## BrCsK$_{8}$(102) slab (space group #139)
r²SCAN+rVV10 results
remark: perhaps lowered by a distortion
surface formation energy: 0.16 J/m^2

## InO$_{3}$Ra (space group #221)
r2SCAN results
maximum local magnetic moment: 0.33 Bohr magnetons
magnetic polarization J: 0.15 T
absolute spin polarisation at the Fermi level: 100 %
energy of the lowest non-ferromagnetic order relative to the ferromagnetic state: 18 meV per magnetic atom

## LuOSi$_{3}$ (space group #164)
r²SCAN+rVV10 results
net magnetic moment μ: 0.00 μB/atom

## Au$_{3}$NbTe$_{4}$ (space group #215), temperature: 300
Boltzmann equation in r²SCAN+rVV10 results
Tr(κ$_{L}$)/3 at 300 K from DFT (r2SCAN) and the Boltzmann transport equation: 2.64 W m-1 K-1
lattice contribution to the thermal conductivity along the least conducting axis at 300 K, calculated by solving the BTE with the r²SCAN functional: 2.64 W m-1 K-1
lattice thermal conductivity anisotropy ratio κ$_{max}$/κ$_{min}$ at 300 K (BTE, r2SCAN): 1.00
mean relative phonon linewidth at 300 K (BTE, r2SCAN): 2.78 %
proportion of κ$_{L}$ due to wave-like phonon tunnelling at 300 K (Boltzmann equation, r2SCAN): 1.82 %

## BaNb2O6 (space group Pbcn), temperature: 300, mass of: Ba, mass: 207.2
Boltzmann equation in the hybrid HSE06, with Ba's mass set to 207.2 results
average lattice thermal conductivity at 300 K from the Boltzmann transport equation (HSE06, mass of one element changed): 1.90 W m-1 K-1
maximum directional κ$_{lat}$ at T = 300 K from the phonon BTE with HSE06 force constants and an artificial mass for one element: 2.68 W m-1 K-1
smallest eigenvalue of κ$_{lat}$ (HSE06, phonon BTE, T = 300 K, one element's mass altered): 1.27 W m-1 K-1
ratio of maximum to minimum directional lattice thermal conductivity at 300 K from the Boltzmann transport equation with HSE06 and a modified atomic mass for one element: 2.11
average κ$_{L}$ without isotope scattering at 300 K (HSE06 BTE, one element's mass modified): 1.92 W m-1 K-1
average phonon linewidth-to-frequency ratio at 300 K from the HSE06 Boltzmann transport equation with the mass of one element altered: 3.14 %

## GaRbTe$_{2}$ (space group #12)
r²SCAN+rVV10 results
volume: 36.5 Å³ per atom

## SnGeSe4 (space group I-4), wavelength: 470, thickness: 500, diameter: 20, bias: 1.2, gap: HSE06, bands: semilocal
AMSET (on r²SCAN's bands) results
electron mobility in the photodiode: 102.8 cm²/Vs
mobility μ$_{p}$ of holes in the photodiode material: 21.4 cm²/Vs

## La2CrO6 (space group C2/c), temperature: 600
Boltzmann equation in the hybrid HSE06 results
average fractional linewidth Γ/ω at T = 600 K from the HSE06 phonon BTE: 11.17 %

## Na4Pd2O (space group P4/nmm)
r2SCAN results
net magnetic moment μ: 0.00 μB/atom

## CsNb$_{3}$Se$_{3}$ (space group #11)
r2SCAN results
crystallographic density D$_{x}$: 5.51 g/cc
energy relative to competing phases: 11 meV/atom
cohesive energy (E$_{coh}$): 4.91 eV atom⁻¹
Fermi-level density of states: 0.48 per eV per atom

## Ag$_{4}$Mg (space group #87)
r2SCAN results
net magnetic moment μ: 0.00 μB/atom

## AlBeO$_{6}$ScTi (space group #33)
r2SCAN results
volume: 9.7 Å³ per atom

## Ga$_{3}$Pt$_{12}$Sb (space group #123)
r2SCAN results
shear modulus of elasticity: 73 GPa
E-modulus: 198 GPa

## Nb$_{5}$SnTeTi (space group #69)
r²SCAN+rVV10 results
remark: the magnetic order is undecided
net magnetic moment μ: 0.00 μB/atom

## In$_{2}$NiSr$_{6}$ (space group #189)
r2SCAN results
enthalpy of formation: -0.20 eV atom⁻¹

## Sc2GeSe4 (space group R-3m)
r²SCAN+rVV10 results
crystallographic density D$_{x}$: 4.79 g/cc
energy relative to competing phases: 96 meV/atom
cohesive energy (E$_{coh}$): 4.71 eV atom⁻¹

## TiC$_{2}$ (titanium dicarbide) (space group #15)
r2SCAN results
compression modulus: 123 GPa

## Cu$_{2}$MgTe$_{2}$ (space group #43)
r2SCAN results
net magnetic moment μ: 0.00 μB/atom

## CdAs$_{2}$ (cadmium diarsenide) (space group #98)
DD-r²SCANH with spin-orbit coupling results
computed electronic band gap: 0.98 eV
lab value: band gap = 1.0 eV (298 K)

## Na$_{2}$NiO$_{4}$Sn (space group #10)
r²SCAN+U results
enthalpy of formation: -1.80 eV atom⁻¹

## Zn4In15GaO4N16 (space group P1)
r²SCAN+rVV10 results
shear modulus of elasticity: 53 GPa
E-modulus: 141 GPa

## cubic titanium trialuminide
r2SCAN results
enthalpy of formation: -0.41 eV atom⁻¹
lab value: TiAl3 (γ, I4/mmm): formation enthalpy = -142.3 kJ/mol

## P (phosphorus) (space group #36)
HSEsol results
volume: 22.2 Å³ per atom
lab value: P (Cmce): volume = 19.03 Å³/atom (293 K, diffraction)

## K$_{3}$LiSi$_{4}$ (space group #62)
r2SCAN results
volume: 28.5 Å³ per atom

## NdPrTe$_{2}$ (space group #186)
r²SCAN+rVV10 results
compression modulus: 64 GPa

## CoNbS$_{6}$Ti$_{2}$ (space group #148)
r²SCAN, for the best-conducting or the mean polarisation results
remark: above a zero of ε1 at 0.76 eV that is too damped to count
lowest plasmon energy (best-conducting or mean polarization): 21.16 eV

## Cs$_{8}$O (space group #87)
r2SCAN results
volume: 101.9 Å³ per atom

## BaHgLi$_{5}$Sb$_{4}$Y (space group #156), temperature: 300
Boltzmann equation in PET-MAD, on a structure that the potential relaxed and DFT didn't results
direction-averaged lattice thermal conductivity at 300 K from the phonon BTE with a machine-learning interatomic potential: 0.85 W m-1 K-1
maximum directional lattice thermal conductivity κ$_{lat}$ at T = 300 K (BTE with MLIP force constants): 1.00 W m-1 K-1
lattice contribution to the thermal conductivity at 300 K, minimized over direction (Boltzmann equation, ML interatomic potential): 0.57 W m-1 K-1
κ$_{ph}$ anisotropy ratio (max/min, 300 K, MLFF + BTE): 1.75
isotopically pure mean κ$_{L}$ at 300 K (MLIP, BTE): 0.86 W m-1 K-1
average fractional linewidth Γ/ω at T = 300 K from the phonon BTE with an ML potential: 6.19 %

## CuLiRhSb (space group #129)
PBEsol results
net magnetic moment μ: 0.00 μB/atom

## NiOs$_{3}$Sc$_{2}$ (space group #166)
r²SCAN, Reuss's bound at 300 K results
bulk modulus in the Reuss approximation at T = 300 K from the r2SCAN meta-GGA: 214.7 GPa

## H$_{4}$NaPd$_{3}$(021) slab (space group #55)
r2SCAN results
surface formation energy: 0.61 J/m^2

## N$_{2}$ThZn (space group #62)
r2SCAN results
lattice thermal conductivity along the a axis at 300 K from the Boltzmann transport equation with r2SCAN: 4.80 W m-1 K-1
κ$_{ph}$(300 K) parallel to b from the Peierls–Boltzmann equation at the r²SCAN level: 7.66 W m-1 K-1
κ$_{L}$,c(300 K) from DFT (r2SCAN) + phonon BTE: 5.38 W m-1 K-1
phonon mean free path at 50% cumulative lattice thermal conductivity at 300 K (BTE, r2SCAN): 40.3 nm
average lattice thermal conductivity κ$_{L}$ at 300 K without isotope scattering (Boltzmann transport equation, r2SCAN): 6.00 W m-1 K-1
4ph scattering rate Γ$_{4ph}$ normalised by the total rate for heat-carrying modes at 300 K (BTE with r2SCAN force constants): 5.3 %